{"formula": "CsInW2O8", "sg": "P-3m1", "xc": "evGW0@r2SCAN", "calculated smallest valence-to-conduction band gap at the same k-point [eV]": 7.166}
{"formula": "RbNaPtF6", "sg": "P312", "xc": "HSE06", "calculated smallest valence-to-conduction band gap at the same k-point [eV]": 5.198}
{"formula": "AlB3N4", "sg": "P-43m", "case": "under uniaxial strain of +1.5% in the [111] direction", "xc": "CAM-B3LYP", "calculated smallest valence-to-conduction band gap at the same k-point [eV]": 8.312}
{"formula": "Cu2HgBrCl2I", "sg": "P1", "xc": "r2SCAN+rVV10+SOC", "calculated smallest valence-to-conduction band gap at the same k-point [eV]": 0.594}
{"formula": "4H-stannic sulfide", "xc": "HSE06+D3(BJ)", "calculated smallest valence-to-conduction band gap at the same k-point [eV]": 2.410, "lab value": "SnS2 (CdI2 type (C6), P-3m1): smallest direct gap 2.88 eV (direct transition, optical absorption)"}
{"formula": "CdZn7Se2Te6", "sg": "Pmm2", "case": "under biaxial strain of +1.6% in the (010) plane", "xc": "HSEsol", "calculated smallest valence-to-conduction band gap at the same k-point [eV]": 1.613}
{"formula": "SnPbSi2Se6", "sg": "P312", "xc": "HSE06", "calculated smallest valence-to-conduction band gap at the same k-point [eV]": 1.326}
{"formula": "CsCdP", "sg": "P4/nmm", "xc": "r²SCAN", "calculated smallest valence-to-conduction band gap at the same k-point [eV]": 0.733}
{"formula": "TeOF2", "sg": "Pca21", "xc": "HSE06+D3(BJ)", "calculated smallest valence-to-conduction band gap at the same k-point [eV]": 4.729}
{"formula": "BeGaAlSe4", "sg": "I-4", "xc": "DD-r2SCANH", "calculated smallest valence-to-conduction band gap at the same k-point [eV]": 3.252}
{"formula": "Ba2IrH5", "sg": "I4mm", "xc": "N12-SX", "calculated smallest valence-to-conduction band gap at the same k-point [eV]": 0.794}
{"formula": "CaBi2HfO6", "sg": "R3", "case": "at 6 GPa", "xc": "revM11", "calculated smallest valence-to-conduction band gap at the same k-point [eV]": 9.377}
{"formula": "fluorite-type strontium dichloride", "xc": "optB88-vdW", "calculated smallest valence-to-conduction band gap at the same k-point [eV]": 5.427, "lab value": "band gap 7.5 eV (Cl K and L2)"}
{"formula": "AuGaI4", "sg": "I-4", "case": "on the lattice of AgGaI4", "xc": "HSE06", "calculated smallest valence-to-conduction band gap at the same k-point [eV]": 2.920}
{"formula": "NaCaLaBr6", "sg": "P3", "xc": "HSE06", "calculated smallest valence-to-conduction band gap at the same k-point [eV]": 5.071}
{"formula": "Be2Hg4TeSe5", "sg": "Cm", "case": "under biaxial strain of -4.5% in the (001) plane", "xc": "HSE06", "calculated smallest valence-to-conduction band gap at the same k-point [eV]": 0.920, "E_strained − E_unstrained [meV per atom]": 37.72, "half-trace of the in-plane stress tensor (compression negative) [GPa]": -5.398}